Within DFT-HSE06, Ag2YGaGeO6 (space group C2) (at 1.5 GPa) is found to have a calculated E_g of 2.73 eV.
hexagonal AlCr2TiC2 (space group P6_3/mmc, #194) (pressurized to 5 GPa) was studied in PBEsol+DMFT, where its calculated E_g equals 0.00 eV.
monoclinic ordered ZrSe2.5S0.5 (space group Pm, #6) was studied in rev-vdW-DF2 (remark: doubtful: the gap is so narrow that the bands may be crossed or inverted), where its calculated E_g equals 0.08 eV.
Within DFT-HSE06, rhombohedral VNiCo4S8 (space group R3m, #160) ((0001)-plane biaxial strain: +3%) (remark: doubtful: the step to a band edge, which was taken from another method's bands, may not hold here) is found to have a calculated E_g of 0.42 eV.
tetragonal Cu2BeGeS4 (space group I-4, #82) was studied in HSE12s, where its calculated E_g equals 2.61 eV.
rhombohedral Li6Ta7 (space group R-3m, #166) was studied in DFT-r2SCAN, where its calculated E_g equals 0.00 eV.
AuCoIn2 (space group P3m1) was studied in DFT-PBEsol, where its calculated E_g equals 0.00 eV.
Within N12-SX, hexagonal V3Ti2N5 (space group P-6m2, #187) is found to have a calculated E_g of 0.00 eV.
Within DFT-r2SCAN, NiAgCuAl (space group Pmmm) is found to have a calculated E_g of 0.00 eV.
Ba2SrWSe6 (space group C2/m) was studied in evGW@r2SCAN, where its calculated E_g equals 0.68 eV.
Sc4PtCu2Ga (space group R-3m) was studied in DFT-PBEsol, where its calculated E_g equals 0.00 eV.
monoclinic C4H9AsO4S (space group Pc, #7) was studied in DFT (LDA), where its calculated E_g equals 3.68 eV.
triclinic C18H10Cl2O2S2 (space group P-1, #2) was studied in rVV10, where its calculated E_g equals 1.24 eV. When it is measured, the optical gap is 2.08 eV (295 K, optical spectroscopy).
NiAuSn6 (space group R-3) was studied in DFT-r2SCAN, where its calculated E_g equals 0.00 eV.
monoclinic Zn3Cd3SeTe5 (space group P2/m, #10) was studied in DFT-HSE06, where its calculated E_g equals 0.00 eV.
Within DFT-r2SCAN, YZnAsO (space group P4/nmm) is found to have a calculated E_g of 1.60 eV. In the lab, it shows a band gap of 1.9 eV (optical).
monoclinic Y2SrSe4 (space group P2/m, #10) was studied in HSE12s, where its calculated E_g equals 2.11 eV.
orthorhombic CuPtPS2 (space group Cmc2_1, #36) was studied in r2SCANh, where its calculated E_g equals 0.64 eV.
orthorhombic FePd3Co2 (space group Pmm2, #25) (uniaxial [001] strain of -1%) was studied in DFT-r2SCAN, where its calculated E_g equals 0.00 eV.
orthorhombic Cl (space group Cmce, #64) (uniaxial [100] strain of +0.75%) was studied in GW (G0W0@HSE06), where its calculated E_g equals 6.96 eV.
tetragonal ordered In0.5Al0.5P (space group P-4m2, #115) (uniaxial [001] strain of +1%) was studied in HSE06@PBE, where its calculated E_g equals 2.22 eV. In experiments on In0.5Al0.5P (zincblende random alloy, F-43m), the smallest direct gap is 2.6 eV (film, low-temperature optical absorption).
cubic TaSTe (space group F-43m, #216) (cell parameters taken from HfSTe) was studied in vdW-DF-cx, where its calculated E_g equals 0.00 eV.
tetragonal ScCuS2 (space group I-42d, #122) was studied in DFT-HSE06, where its calculated E_g equals 2.21 eV. As measured, ScCuS2 (P3m1) has a band gap of 2.05 eV (powder, diffuse reflection spectroscopy).
tetragonal Al2Pt4MnCr (space group P4mm, #99) was studied in MS0, where its calculated E_g equals 0.00 eV.